FeO (space group Fm-3m) was studied in optB88-vdW (remark: in its own antiferromagnetic order), where its magnetic moment equals 0.0 μB per atom.
Within HSE06+D3, praseodymium aluminate (space group R-3c, No. 167) is found to have an isotropic shear modulus of 126 GPa, a polycrystalline elastic modulus E of 317 GPa, an isotropic Poisson's ratio of 0.256, a C11 of 382 GPa, a C12 of 151 GPa and a C13 of 109 GPa.
rock-salt calcium selenide (space group Fm-3m, No. 225) was studied in optB88-vdW, where its bulk modulus K equals 52 GPa. Experiment gives it a bulk modulus of 51 GPa (equation of state).
Within HSE06+D3, magnesium oxide (space group Fm-3m, No. 225) is found to have a highest vibrational frequency at Γ including longitudinal-transverse optical splitting of 749 1/cm and a LO(Γ) frequency of 749 1/cm. In experiments on it, the zone-centre LO phonon is 718 cm⁻¹ (NaCl type).
Within BLYP, anglesite (lead sulfate) (space group Pnma, No. 62) is found to have an average volume per atom of 15 A^3/atom.
Within vdW-DF2, zircon terbium vanadate is found to have an isotropic shear modulus of 48.6 GPa, a polycrystalline elastic modulus E of 129 GPa, an isotropic Poisson's ratio of 0.327, a C11 of 229 GPa, a C12 of 41.4 GPa and a C13 of 78.3 GPa. As measured, TbVO4 (I41/amd) has a C11 of 240 GPa and a C12 of 55 GPa.
Tl3TaS4 (space group I-43m) was studied in BLYP, where its formation energy equals -0.8 eV atom⁻¹.
Within HSE06+D3, AgGaTe2 (space group I-42d) is found to have an average volume per atom of 29 A^3/atom. In the lab, it shows a volume of 29.51 Å³/atom (diffraction).
chalcopyrite AgAlSe2 (space group I-42d) was studied in r2SCAN+rVV10, where its unit-cell edge length a equals 5.978 Å and its unit cell dimension c equals 10.867 Å. Experimentally, it has a = 5.968 Å.
samarium phosphate (space group P2_1/c, No. 14) was studied in B3LYP, where its unit-cell edge length a equals 6.425 Å, its b lattice parameter equals 6.963 Å, its unit cell dimension c equals 8.111 Å and its β equals 125.87 deg. As measured, SmPO4 (P21/c) has b = 6.888 Å (diffraction, on the paper's own axes).
Within vdW-DF-cx, vanadium aluminum carbide MAX phase is found to have a formation energy of -0.6 eV atom⁻¹. In the lab, V2AlC (P63/mmc) shows a formation enthalpy of -188.3 kJ/mol (298 K, from measured equilibrium temperature).
C40 vanadium disilicide (space group P6_422, No. 181) was studied in r2SCAN+D4, where its spin magnetic moment of V equals 0.17 μ_B.
orthorhombic CsPbBr3 (space group Pnma) was studied in r2SCAN+rVV10, where its unit-cell edge length a equals 8.434 Å, its b lattice parameter equals 11.736 Å and its unit cell dimension c equals 7.909 Å. As measured, it has a = 8.258 Å (powder XRD, on the paper's own axes).
spinel cadmium chromium selenide was studied in r2SCAN0, where its average volume per atom equals 22 A^3/atom. In the lab, it shows a volume of 22.07 Å³/atom (diffraction).
Within LDA, cubic hafnium(IV) nitride (space group I-43d, No. 220) is found to have a C33 of 501 GPa, a C44 of 157 GPa and a C66 of 157 GPa.
orthorhombic silicon disulfide was studied in rVV10, where its average volume per atom equals 24 A^3/atom. When SiS2 (Ibam) is measured, the volume is 24.96 Å³/atom (diffraction).
T′-phase neodymium cuprate was studied in r2SCAN+D3, with HSE06's ε∞, where its static relative permittivity equals 16. Experimentally, Nd2CuO4 (I4/mmm) has a static permittivity of 19.3 (single crystal, in the basal plane, 300 K, infrared reflectance).
Within BEEF-vdW, zinc-blende indium antimonide (space group F-43m, No. 216) is found to have an average volume per atom of 38 A^3/atom. In the lab, it shows a volume of 33.98 Å³/atom (diffraction).
Within vdW-DF3-opt2, B3 beryllium sulfide is found to have a unit-cell edge length a of 4.853 Å. As measured, it has a = 4.85 Å (zincblende, 298 K).
Within PBE+D3, α-copper indium diselenide is found to have a bulk modulus K of 60 GPa. Measurements on it find a bulk modulus of 48 GPa (chalcopyrite).
Ba3 Ni1 O9 Sb2 (space group P6_3mc, No. 186) was studied in r2SCAN0 (remark: in its own antiferromagnetic order), where its magnetic moment equals 0.0 μB per atom.
Within LAK, indium (space group I4/mmm, No. 139) (remark: from a calculation that gave no moduli) is found to have a C11 of 42.3 GPa, a C12 of 18.8 GPa, a C13 of 23.1 GPa, a C33 of 24.9 GPa, a C44 of -1.5 GPa and a C66 of 7.6 GPa. Measurements on it find a C11 of 44.5 GPa (single crystal, 293 K), a C12 of 39.5 GPa (single crystal, 293 K), a C13 of 41.51 GPa (tetragonal, single crystal, 300 K, adiabatic), a C33 of 45.15 GPa (bct, single crystal, 300 K), a C44 of 6.55 GPa (single crystal, 293 K) and a C66 of 12.2 GPa (single crystal, 293 K).
perovskite samarium scandate was studied in HSEsol, where its unit-cell edge length a equals 5.721 Å, its b lattice parameter equals 7.892 Å and its unit cell dimension c equals 5.466 Å. In the lab, SmScO3 (Pnma) shows a = 5.762, b = 7.967, c = 5.534 Å (diffraction, on the paper's own axes).
Within OFR2, Yb (space group Fm-3m) is found to have a longitudinal sound speed of 2.14 km/s, a transverse sound velocity of 1.22 km/s and a ΘD of 113 K. In experiments on Yb (fcc, Fm-3m), the longitudinal speed of sound is 1820 m/s, or 1.82 km/s. In experiments on Yb (phase not stated), the Debye temperature is 120 K (low-temperature limit, approximate).
Bi2MnTe4 (space group R-3m) was studied in PBEsol, where its spin magnetic moment of Mn equals 4.15 μ_B. Measurements on it find an ordered moment of 4.04 μB (for Mn, 10 K, neutron powder diffraction).
Mn2ZnAs2 (space group P-3m1) was studied in HSEsol, where its average volume per atom equals 20 A^3/atom. In the lab, Mn2ZnAs2 (P-3m1) shows a volume of 19.13 Å³/atom (diffraction).
alpha-arsenic was studied in HSE06+D3, where its unit-cell edge length a equals 3.728 Å and its unit cell dimension c equals 10.044 Å. Experimentally, it has a = 3.76, c = 10.555 Å (powder, 298 K).
S11 Ta2 Tl4 (space group P-1, No. 2) (geometry from r2SCAN plus rVV10 nonlocal correlation) was studied in G0W0 from HSE06, where its computed direct band gap equals 2.65 eV.
Within PBE0, Magnéli phase tetratitanium heptoxide (structure optimized with r2SCAN+U) is found to have a computed band gap of 2.0 eV. Experiment gives Ti4O7 (phase not stated) an optical gap of 0.25 eV (low-temperature phase, approximate, optical absorption onset).
Within r2SCAN, orthorhombic samarium chromite is found to have a unit-cell edge length a of 5.526 Å, a b lattice parameter of 7.638 Å and a unit cell dimension c of 5.343 Å. Experiment gives it a = 3.812 Å (perovskite, cubic or pseudocubic cell, on the paper's own axes).
monoclinic TaNi3 was studied in LDA, where its magnetic moment equals 0.0 μB per atom.
L12 ZrRh3 (space group Pm-3m, No. 221) was studied in B3LYP, where its ΘD equals 436 K. Experimentally, it has a Debye temperature of 436 K (calorimetric).